According to DD-r2SCANH with spin-orbit coupling, Ba₂O₅W (P4mm) has an offset of the lowest direct gap above the band gap computed with DD-r²SCANH of 0.15 eV.

At the rev-vdW-DF2 level, Ba₅F₈Sb₂Te₄ (Fmm2) shows a volume of 26 Å^3/atom.

At the r2SCAN+rVV10 level, Rh2Cu2Sb (R-3m) shows a volume of 14 Å^3/atom.

At the r²SCAN level, sodium tetrahydroaluminate (I4₁/a) shows a density of 1.32 g/cm^3, a formation energy with respect to competing phases of -14 meV atom⁻¹ and a cohesive energy Ec of 2.54 eV/atom. Experiment gives NaAlH4 (I41/a) a density of 1.28 g/cm³ (tetragonal).

At the r²SCAN level, BaCu₂Te₂ (Pnma) shows a ΔHf of -0.9 eV/atom.

At the PBEsol with the coupling to phonons level, ScTc₂ (Fd3̄m) shows an electronic heat capacity coefficient γel of 14.89 mJ/(mol K²).

According to r²SCAN, Ti2B2C (P-6m2) has a ΔHf of -0.8 eV/atom.

At the r2SCAN+rVV10 level, LiNiSnY (F4̄3m) shows a magnetic moment of 0.0 Bohr magnetons per atom.

At the r2SCAN+rVV10 level, As₃GaSiZn (Cm) shows a volume of 22 Å^3/atom.

At the r2SCAN+rVV10 level, SnBr2 (Pnma) shows a calculated energy gap of 2.9 eV. Experiment gives it a band gap of 3.5 eV (single crystal, 300 K, optical absorption).

At the HSE level, cesium tetrafluoridobromate(III) (I4/mcm) shows a calculated energy gap of 5.4 eV.

At the GGA-PBEsol level, Al₂C₂Nb₃Zr (P3m1) (wavelength: 450, thickness: 10) shows a chroma √(a*² + b*²) of 1, an integrated solar absorptance A_sol of an optically flat surface of 47 %, a luminous transmittance in daylight (10 nm film) of 25 %, a width of the spectral range with hyperbolic behavior of 0.00 eV and a polarization-dependent reflectance difference (450 nm) of 2 points.